Calculated properties

| Compound | Symmetry | Case | Method | Remark | Calculated band gap [eV] | experiment |
|---|---|---|---|---|---|---|
| YHOSe | P21/m | -3% biaxial strain in the (001) plane | HSE | - | 2.85 | - |
| CuGeF<sub>6</sub> | P-1 | - | r²SCAN+rVV10 | - | 1.08 | - |
| MgZn<sub>2</sub>O<sub>3</sub> | I-4m2 | -0.75% biaxial strain in the (110) plane | PBEsol+D3 | - | 1.51 | MgZn2O3 (alloy, P63mc): band gap 3.99 eV (film, optical transmission) |
| MoCu<sub>2</sub> | R-3m | - | DFT-LDA | - | 0.00 | - |
| ZnCo<sub>3</sub>Al<sub>2</sub> | P4/mmm | - | SCAN+rVV10 | - | 0.00 | - |
| LuFeNO | P4/mmm | - | r²SCAN+SOC | - | 0.00 | - |
| dhcp palladium | P6<sub>3</sub>/mmc | +1.6% uniaxial strain along [11-20] | r²SCAN | - | 0.00 | unstrained Pd (phase not stated): band gap 0 eV (a metal, no gap) |
| thallium bismuth selenide (TlBiSe<sub>2</sub>) | R3m | - | GLLB-SC | - | 1.11 | - |
| B1 yttrium nitride | - | - | HISS | - | 1.61 | band gap 1.5 eV |
| MgCdS2 | P3m1 | - | RS-DDH | - | 3.36 | - |
| W3MoS2Se6 | P3m1 | +1.5% biaxial strain in the (0001) plane | rVV10 | - | 0.23 | - |
| MoPAs | C2/m | - | optB86b-vdW | - | 0.00 | - |
| Ba5Se4Te | I4/m | - | r²SCAN+rVV10 | - | 2.17 | - |
| LaCuGa<sub>2</sub>Al | I-4m2 | - | GGA-PBEsol | - | 0.00 | - |
| vacancy-ordered double perovskite cesium zirconium bromide | Fm-3m | - | M08-HX | - | 6.38 | Cs2ZrBr6 (Fm-3m): optical gap 3.76 eV (nanostructure, UV-visible absorption onset) |
| iron (Fe) | Fm-3m | at 7.5 GPa | TPSS | doubtful | 0.00 | Fe (Im-3m) at ambient pressure: band gap 0 eV (a metal, no gap) |